Computed values

[DFT-PBEsol] HfO2 (hafnium(IV) oxide) (Pca21): unit cell dimension a = 5.228 Å, b lattice parameter = 5.017 Å, cell parameter along the c axis = 5.041 Å, density = 10.57 g/cc, mean nearest-neighbour (NN) spacing = 2.059 Å, smallest first-neighbour distance of oxygen = 2.030 Å [experiment: HfO2 (phase not stated): density = 10.2 g/cm³]
[HSE06@PBE] 2H delafossite AuAlO2, (0001) in-plane biaxial strain of +1%: calculated minimum direct band gap = 2.512 eV
[DFT-r2SCAN] In6AlGaS8 (Amm2), +2.4% biaxial strain in the (010) plane: calculated band gap = 1.0 eV
[DFT-PBEsol] Hf4CrN5 (I4/m), (001)-plane biaxial strain: -3%, cell clamped out of plane: density of states within about 0.2 eV of the Fermi energy = 0.326 states/eV per atom, spin polarisation in the vicinity of the Fermi level = 0.64 %, largest atomic spin magnetic moment = 1.774 μ_B, mean in-plane normal stress in the tension-positive convention = -26.90 GPa
[DFT-PBE] Sr2RuHfO6 (P4/mmm), under 8 GPa: average volume per atom = 13 Å^3/atom
[DFT-PBE] BaSrOS (R3m) (remark: without LO-TO splitting): highest phonon wavenumber at q = 0 (without LO–TO splitting) = 298 cm-1
[DFT-r2SCAN] YLuSi2O7 (C2), at 4.5 GPa: calculated band gap = 5.5 eV
[DFT-PBEsol] Na2Cd3Te4 (P-43m), at 1 GPa: lowest optical phonon frequency at Γ (imaginary shown as negative) = 33.42 cm-1
[DFT (LDA)] CaCu5-type LaCo5, (0001) in-plane biaxial strain of +2%: density of states within about 0.2 eV of the Fermi energy = 1.819 states/eV per atom, spin polarisation in the vicinity of the Fermi level = -76.18 %, largest atomic spin magnetic moment = 1.509 μ_B [experiment: unstrained LaCo5 (P6/mmm): ordered moment = 1.76 μB (for Co, 293 K, time-of-flight neutron powder diffraction)]
[DFT-PBE] MgZnO2 (C2/c) (remark: doubtful: it includes the strain energy of another functional's geometry): heat of formation = -2.0 eV per atom
[PET-OMat-S (machine-learned potential)] Co2PdNi (Pmmm): lowest optical phonon frequency at Γ (imaginary shown as negative) = 117.0 cm-1
[PET-OMat-S (machine-learned potential)] cubic perovskite bismuth iron oxide: average volume per atom = 12 Å^3/atom [experiment: BiFeO3 (R3c): volume = 12.40 Å³/atom (10 K, diffraction)]